Ge5C7 (space group Cm), -1.5% biaxial strain in the (010) plane / PET-OMAD-S (machine-learned potential) / volume per atom: 12.0 Å^3/atom
BiSe (space group P2$_1$/c, no. 14) / PBE+D3(BJ) / calculated density: 8.072 g/cc / average nearest-neighbor distance ⟨d$_{NN}$⟩: 2.755 Å / cell length a: 5.845 Å / lattice constant b: 6.887 Å / lattice parameter c: 8.284 Å / lattice angle β of the conventional cell: 134.7 deg; vs lab value: BiSe (hexagonal, P-3m1): density = 8.4 g/cm³
ordered Ge$_{0.5}$Si$_{0.5}$O$_2$ (space group Cmmm, no. 65), 6 GPa / DFT-PBE / cell length a: 6.068 Å / lattice constant b: 6.136 Å / lattice parameter c: 2.789 Å / calculated density: 5.268 g/cc / average nearest-neighbor distance ⟨d$_{NN}$⟩: 1.810 Å / smallest first-neighbour distance of silicon: 1.798 Å
O$_6$Pb$_2$TiZr (space group P4/mmm, no. 123), initial structure: P4/mmm / DFT-PBE / lowest optical phonon frequency at Γ (imaginary shown as negative): -274.3 1/cm
h-BN (space group P6$_3$/mmc, no. 194), under biaxial strain of +1.2% in the (0001) plane / GW (G₀W₀@PBEsol) / calculated band-gap energy: 4.96 eV; vs lab value: unstrained BN (hexagonal, P63/mmc): band gap = 6.4 eV (approximate)
ordered Ge$_{0.375}$Si$_{0.625}$ (space group Cm, no. 8) / PET-MAD-S 1.6 (machine-learned potential) / volume per atom: 21.1 Å^3/atom
AlIn$_2$N$_5$Sc$_2$ (space group I4mm, no. 107), uniaxial strain ε = +0.8% along [001] / DFT-PBE / volume per atom: 11.7 Å^3/atom
NiAs-type MoN / DFT (LDA) / DOS within ~0.2 eV of E$_F$: 0.457 states/eV per atom / average band velocity magnitude at E$_F$: 7.197 10⁵ m/s
MgSiO3 (space group R32) / MACE-MPA-0+D3(BJ) (machine-learned potential) / volume per atom: 8.7 Å^3/atom; vs lab value: MgSiO3 (Pbca): volume = 10.40 Å³/atom (diffraction)
PdCd3 (space group Pm-3m), +3% uniaxial strain along [001] / PET-OMAD-S (machine-learned potential) / volume per atom: 18.1 Å^3/atom
RbGaO2 (space group Fd-3m), -1% biaxial strain in the (001) plane / DFT (LDA) / volume per atom: 17.8 Å^3/atom
GaInO$_3$ (space group R32, no. 155) / HSE06@PBE / calculated minimum direct band gap: 3.348 eV; vs lab value: GaInO3 (β-Ga2O3 type, C2/m): band gap = 3.3 eV (approximate)